DFT results

According to RPA@r2SCAN, lithium monosilicide (space group P3m1) has an energy of formation of -0.1 eV/atom. When LiSi (I41/a) is measured, the formation enthalpy is -37 kJ/mol (at 298 K, from hydrogen sorption equilibria).
At the HSE06 level, Ta3NbRe2 (space group P4/mmm) shows an energy of formation of -0.4 eV/atom.